DFT results

## zirconium nitride iodide, free-standing 2D crystal
HSE06 results
ionization potential: 6.4 eV

## Ti$_3$HfCN$_3$ in P4/mmm
GFN1-xTB (tight binding) results
remark: without LO-TO splitting
highest Γ-point phonon frequency: 683 1/cm

## yttrium diboride in P6/mmm, in the unit cell of NpB$_2$
PET-OMat-S (machine-learned potential) results
C44: 169.2 GPa
Poisson's ratio (Voigt–Reuss–Hill average): 0.188
longitudinal acoustic velocity (polycrystalline average): 8.499 km s⁻¹
transverse elastic wave velocity in the polycrystal: 5.268 km s⁻¹
elastic-constant Debye temperature T$_D$: 781.1 K

## AgCuF$_6$ in P312, strained +1.2% in shear between [1$\bar{1}$00] and [0001]
PET-MAD-S 1.6 (machine-learned potential) results
strain energy per atom: 0.047 meV per atom
shear stress: 0.212 GPa

## Pb$_2$HgZn$_2$Te$_5$ in R3m
LDA results
hole effective mass (harmonic mean over directions): 0.492 m₀

## Ta3MoW2C3 in P3m1
r2SCAN results
volume: 13 A^3/atom

## La$_2$AsTe in Cmme
HSE06 results
volume: 32 A^3/atom

## ordered Sn$_{0.25}$Si$_{0.75}$ in P$\bar{4}$m2
r2SCAN results
volume: 23 A^3/atom

## elemental tin in R$\bar{3}$m
PBEsol results
K$_0$: 55 GPa
measured: Sn (β, I41/amd): bulk modulus = 58.2 GPa (293 K)

## PdFe in Pm$\bar{3}$m
PBEsol results
remark: not the ground state
maximum site-projected spin moment: 2.991 μB
measured: PdFe (P4/mmm): ordered moment = 3.01 μB (for Fe, extrapolated from room temperature to 0 K, by neutron diffraction)

## DyHO2 in P21/m
N12 results
net magnetization: 1.2 Bohr magnetons per atom

## AlMo2Mn in F-43m
PET-OMat-S (machine-learned potential) results
remark: not the ground state
E$_{form}$: -0.1 eV per atom

## PuTl$_3$ in Pm$\bar{3}$m, biaxial ε$_∥$ = +3%, (111) plane
PBEsol results
a: 4.751 Å
mass per unit volume: 13.29 g/cm3
⟨d$_{NN}$⟩: 3.306 Å
minimum first-shell distance around Tl: 3.306 Å
longest Tl–X distance (X = first-shell neighbor): 3.412 Å
perpendicular strain ε$_⊥$ along the (111) normal: -1.835 %
measured: unstrained PuTl3 (disordered Mg type, P63/mmc): density = 12.4 g/cm³ (from X-ray cell)

## carbon diselenide in Cmce
HISS results
computed energy band gap: 3.4 eV

## CdGa$_4$Se$_7$ in C2/c
PBEsol results
E$_{form}$: -0.5 eV per atom

## Ba2LaNbO6 in C2/m
r2SCAN results
computed min. direct gap: 3.700 eV

## MgZn3S2Se2 in Fmm2
revPBE0 results
computed min. direct gap: 3.689 eV

## Cd$_3$SnSeTe$_3$ in R3m
MACE-MPA-0 (machine-learned potential) results
K$_0$: 44 GPa

## Zr$_2$CoAs$_2$ in P6$_3$/mmc
PET-OMat-S (machine-learned potential) results
C44: 80.69 GPa
Poisson's ratio (Voigt–Reuss–Hill average): 0.300
longitudinal acoustic velocity (polycrystalline average): 5.266 km s⁻¹
transverse elastic wave velocity in the polycrystal: 2.814 km s⁻¹
elastic-constant Debye temperature T$_D$: 359.9 K

## CuAu$_2$Sn$_4$ in R$\bar{3}$m
PBEsol results
C33: 124.2 GPa
C44: 22.66 GPa
Poisson's ratio (Voigt–Reuss–Hill average): 0.392
longitudinal acoustic velocity (polycrystalline average): 3.332 km s⁻¹
transverse elastic wave velocity in the polycrystal: 1.405 km s⁻¹
elastic-constant Debye temperature T$_D$: 168.0 K

## BaPbUCoO$_6$ in P4/nmm
r2SCAN results
E$_{form}$: -2.4 eV per atom

## Tl$_2$NbO$_3$F in I4mm, -1.5% axial strain in the [100] direction
r2SCAN results
strain energy per atom: 1.884 meV per atom
uniaxial stress (tension positive): -2.232 GPa

## HfZr$_2$VN$_4$ in Cm, -0.75% axial strain in the [100] direction
HISS results
maximum site-projected spin moment: 2.029 μB

## RaCr2Bi2 in I4/mmm, at 1.5 GPa
HSE06 results
computed energy band gap: 0.0 eV